Computed values

According to DFT (LDA), the (100) face of ordered W0.5Mo0.5Si2 (C2/m) (11.7 Å thick film) has a work function Φ of 4.62 eV. At the DFT (LDA) level, the (010) face of CoNiRu intermetallic (Imm2) (8.8 Å thick film) shows a work function Φ of 5.12 eV. At the DFT-PBEsol level, the (11-20) surface of ZnFeTe2 (P-3m1) (6.3 Å film) (remark: doubtful) shows a work function Φ of 4.57 eV. At the RPBE level, the (010) face of scandium niobium vanadium boride ScNb2VB4 (Amm2) (5.0 Å thick film) shows a work function Φ of 3.26 eV. At the PBE+D3(BJ) level, a sheet of Bi2Te3-type In2Te3 (R-3m) (1 layer) shows a work function Φ of 5.33 eV. According to optB88-vdW, the (11-20) face of silver indium ditelluride (AgInTe2) (R-3m) (6.3 Å thick film) has a work function Φ of 4.84 eV. At the DFT-r2SCAN level, the (110) surface of B2 TiRu (Pm-3m) (6.5 Å film) shows a work function Φ of 4.63 eV. According to DFT (LDA), a two-dimensional (2D) nanosheet of tin copper oxide SnCuO2 (P4mm) (thickness of 2 layers) (remark: doubtful) has a work function Φ of 4.95 eV. According to DFT-r2SCAN, the (10-10) face of hcp hafnium metal (5.5 Å thick film) has a work function Φ of 4.01 eV. As measured, Hf (P63/mmc) has a work function of 3.6 eV (Richardson value, thermionic emission). At the DFT-PBE level, the (11-20) face of theta-tantalum(III) nitride (10.2 Å thick film) shows a work function Φ of 4.42 eV. In experiments on TaN (phase not stated), the work function is 4.3 eV (film, approximate, gate metal). According to PBEsol+SOC, the (11-20) face of niobium monophosphide (NbP) (P-6m2) (9.9 Å thick film) has a work function Φ of 4.12 eV. At the BLYP level, the (111) face of fcc copper (10.3 Å thick film) shows a work function Φ of 4.52 eV. Experiment gives it a work function of 4.94 eV (fcc, single crystal, (111) face, photoemission). According to DFT-PBEsol, the (110) surface of W4Mo3 (I4/mmm) (11.1 Å film) has a work function Φ of 4.75 eV. At the DFT-PBE level, the (001) surface of rock-salt TiC (Fm-3m) (17.2 Å film) shows a work function Φ of 4.52 eV. When it is measured, the work function is 3.8 eV ((001) face, experiment quoted from Oshima et al.). At the DFT-PBEsol level, the (001) face of strontium gold carbide Sr2AuC (Cmcm) (12.5 Å thick film) shows a work function Φ of 2.93 eV. According to DFT-r2SCAN, the (100) face of PdAu intermetallic (P4/nmm) (4.3 Å thick film) has a work function Φ of 4.95 eV. At the DFT (LDA) level, a two-dimensional (2D) nanosheet of WSSe (R3m) (thickness of 4 layers) (remark: doubtful) shows a work function Φ of 5.84 eV. At the revPBE+D3(BJ) level, the (0001) face of indium carbide InC (P6_3/mmc) (7.5 Å thick film) shows a work function Φ of 4.29 eV. At the DFT-PBE level, the (010) face of niobium tungsten oxide NbWO4 (Cmmm) (10.7 Å thick film) shows a work function Φ of 4.65 eV. At the DFT-PBEsol level, the (0001) face of MoPb2 intermetallic (P6_422) (7.6 Å thick film) shows a work function Φ of 3.82 eV. At the DFT (LDA) level, the (100) face of Ir4Pd intermetallic (C2/m) (4.0 Å thick film) shows a work function Φ of 5.59 eV. At the revPBE level, the (110) face of YPtZn intermetallic (I4mm) (7.5 Å thick film) shows a work function Φ of 2.85 eV. According to DFT (LDA), the (11-20) face of calcium subnitride (Ca2N) (R-3m) (3.6 Å thick film) has a work function Φ of 1.84 eV. In experiments on Ca2N (R-3m), the work function is 2.6 eV (photoemission). According to DFT-PBEsol, the (110) face of cupric telluride (CuTe) (Fm-3m) (9.5 Å thick film) has a work function Φ of 4.67 eV.